Calculated properties

Formula  Symmetry  System  Functional  Remark  Result  expt.
tetragonal Ba1 Ge1 Mg1  P4/nmm  -  DFT (PBEsol)  -  atomic volume 27.8 Å^3/atom  volume 28.42 Å³/atom (diffraction)
trigonal Be1 Ca1 H1 Sb1  P3m1  -  DD-r²SCANH  -  calculated bandgap energy 1.98 eV  -
tetragonal B1 Li1 S4 Si1  I-4  -  DFT-LDA  -  atomic volume 17.5 Å^3/atom  -
orthorhombic Hf6 In3 Nb2 V1  Cmmm  -  PBEsol+SOC  doubtful  largest local spin magnetic moment μ_spin 0.965 μB  -
cubic P1 Rb3 Se4  I-43m  -  DFT (PBEsol)  -  wavenumber of the lowest-lying optical phonon at the Brillouin zone centre (negative if imaginary) 43.46 cm-1; average ε∞ 4.178; orientationally averaged refractive index in the long-wavelength limit 2.044; optical anisotropy Δn (ne − no) 0.000  -
tetragonal Cu1 In4 Pt1  I422  -  DFT (PBEsol)  -  ρλ figure of merit for c-axis transport 10.38 10⁻¹⁶ Ω m²; Voigt-Reuss-Hill Poisson ratio ν_VRH 0.373; aggregate compressional wave velocity VP 3.600 km/s; transverse elastic wave velocity in the polycrystal 1.617 km/s; Debye temperature from elastic wave velocities 201.9 K  -
monoclinic Au5 V1  P2/m  +0.75% biaxial strain in the (001) plane  r2SCAN meta-GGA  -  lattice parameter a 4.208 Å; lattice constant b 4.066 Å; c lattice constant 6.413 Å; calculated density 16.58 g cm⁻³; avg. NN distance rNN 2.836 Å; shortest bond length from V to its first coordination sphere 2.835 Å  -
scheelite-type CaMoO4  I41/a  +0.5% biaxial strain in the (110) plane  MACE-MPA-0 (machine-learned potential)  -  strain energy Es 0.247 meV/atom; average in-plane stress (tensile positive) 0.572 GPa  -
tetragonal Be1 Cu2 Ge1 Te4  I-42m  -  PET-OMAD-S (machine-learned potential)  without LO-TO splitting  ω_max(Γ) 464 cm-1  -
CdCaTe2  P4/mmm  -  HISS  -  B0 46 GPa  -
rhombohedral Al7 As2 Sb5  R3m  -  SCAN  -  calculated bandgap energy 0.69 eV  -
orthorhombic Ag1 Li1 Nb2 Pd2  Amm2  -  WC  -  formation enthalpy 0.01 eV per atom  -
orthorhombic O8 Se3 Te1  Ama2  -1% uniaxial strain along [010]  PET-OMat-S+D3(BJ) (machine-learned potential)  -  strain energy Es 0.141 meV/atom; stress along the uniaxial loading direction (positive for tension) -0.294 GPa  -
tetragonal Al1 Ta1 Ti1  P4/nmm  -  DFT (PBEsol)  -  calculated bandgap energy 0.00 eV  -
Bi2SnSe5  P1  -  r²SCAN+D3(BJ)  -  wavenumber of the lowest-lying optical phonon at the Brillouin zone centre (negative if imaginary) 31.94 cm-1; average ε∞ 7.628; orientationally averaged refractive index in the long-wavelength limit 2.762  -
NiZrF6  Fm-3m  +0.75% biaxial strain in the (001) plane  DFT (PBEsol)  -  atomic volume 16.0 Å^3/atom  -